Simulation summary

Ti$_{2}$NbTaSi$_{4}$ (Pmmm), under biaxial strain of +0.8% in the (010) plane
functional: PET-OMAD-S (machine-learned potential)
cell volume per atom: 15.1 A^3/atom

Hf$_{2}$VN$_{3}$ (P2$_{1}$/m), ferromagnetic
functional: PBEsol
cell volume per atom: 10.5 A^3/atom

V$_{4}$CN$_{3}$ (P3m1)
functional: r2SCAN
cell volume per atom: 10.8 A^3/atom

AlCu (P4/mmm)
functional: PBE
cell volume per atom: 13.5 A^3/atom
experimental value: AlCu (C2/m): volume 14.03 Å³/atom (diffraction)

Pb$_{6}$SnSe$_{7}$ (I4/mmm)
functional: MACE-MPA-0 (machine-learned potential)
cell volume per atom: 29.9 A^3/atom

Ta$_{2}$CN (Pmmm)
functional: MACE-MPA-0 (machine-learned potential)
cell volume per atom: 11.1 A^3/atom

ScAl2N3 (P3m1), -1% biaxial strain in the (0001) plane
functional: revTPSS
cell volume per atom: 11.7 A^3/atom

K$_{2}$LiGaH$_{6}$ (Fm$\bar{3}$m), at a pressure of 3 GPa
functional: PBE
cell volume per atom: 11.1 A^3/atom

LiScIr$_{4}$O$_{8}$ (F$\bar{4}$3m)
functional: PBE
cell volume per atom: 12.1 A^3/atom

Al$_{3}$N$_{2}$P (Imm2)
functional: PET-OMat-S (machine-learned potential)
cell volume per atom: 13.3 A^3/atom

ordered Sn$_{0.25}$Si$_{0.75}$C (P3m1)
functional: LDA
cell volume per atom: 11.4 A^3/atom

PtNiSi (F$\bar{4}$3m), at a pressure of 5 GPa
functional: r2SCAN
cell volume per atom: 14.0 A^3/atom

TaNbCN (Pmm2), under uniaxial strain of -1% in the [010] direction
functional: PET-OMat-S (machine-learned potential)
cell volume per atom: 11.3 A^3/atom

Ga (Cmce), -2% uniaxial strain along [010]
functional: LDA
cell volume per atom: 18.5 A^3/atom
experimental value: unstrained Ga (Cmce): volume 19.47 Å³/atom (diffraction)

Al$_{2}$PCl$_{2}$Br (P2/m)
functional: PET-OMat-S+D3(BJ) (machine-learned potential)
cell volume per atom: 26.2 A^3/atom

YSiGeNbS$_{8}$ (I$\bar{4}$m2), under biaxial strain of -2% in the (001) plane
functional: MACE-MPA-0 (machine-learned potential)
cell volume per atom: 21.9 A^3/atom

zinc blende AlP (F$\bar{4}$3m), under biaxial strain of +3% in the (111) plane
functional: GFN1-xTB (tight binding)
cell volume per atom: 22.5 A^3/atom

InScO$_{3}$ (C2/m), at a pressure of 2.5 GPa
functional: SevenNet-0 (machine-learned potential)
cell volume per atom: 12.8 A^3/atom

LiFeSbO$_{4}$ (Pnma)
functional: PET-OMat-S (machine-learned potential)
remark: not the ground state
cell volume per atom: 12.7 A^3/atom

t-Te, under uniaxial strain of -1.2% in the [1$\bar{1}$00] direction
functional: LDA
cell volume per atom: 31.9 A^3/atom
experimental value: unstrained Te (P3121): volume 34.00 Å³/atom (diffraction)

B4SbP3 (P-43m), +2% biaxial strain in the (110) plane
functional: PBE
cell volume per atom: 13.7 A^3/atom

HfSnO$_{4}$ (P2$_{1}$/m), P21/m chemical order, 60% hetero-pairs
functional: SevenNet-l3i5 (machine-learned potential)
cell volume per atom: 12.0 A^3/atom

Pt2AuAg (P2/m), +0.75% biaxial strain in the (001) plane
functional: PET-OMat-S (machine-learned potential)
cell volume per atom: 16.6 A^3/atom

Mg$_{2}$MnGaO$_{5}$ (Ima2)
functional: PBE+U
cell volume per atom: 10.8 A^3/atom